Simulation summary

MoSeTe (space group R3m), sheet, 2 layers by DFT-LDA => calculated electronic band gap 0.7 eV
HfZrO4 (space group I-4m2), (100) surface, 4.0 Å film by HSE06@PBE => calculated electronic band gap 5.9 eV
α-Ge (111), 13.1 Å film, hydrogen-capped by DFT (PBEsol) => calculated electronic band gap 0.3 eV
zinc-blende CdO (110), 7.3 Å film by DFT (PBEsol) => calculated electronic band gap 0.7 eV; vs experiment: CdO (Fm-3m): optical gap = 2.3 eV (undoped)
trigonal Ga3SbAs2 (11-20) (space group P3m1, #156), 4.2 Å film by HSEsol => calculated electronic band gap 1.9 eV
LuHf2Zr (space group P-6m2), (11-20) surface, 8.1 Å film by DFT (PBEsol) => calculated electronic band gap 0.0 eV
LiBO2 (space group P21/c), (010) surface, 8.7 Å film by DFT (PBEsol) => calculated electronic band gap 5.3 eV; vs experiment: bulk LiBO2 (P21/c): optical gap = 7.56 eV (vacuum-UV transmission cutoff)
marcasite RuP2 (010), 11.7 Å film by HSEsol => calculated electronic band gap 1.1 eV; vs experiment: bulk RuP2 (Pnnm): optical gap = 0.8 eV (300 K, direct)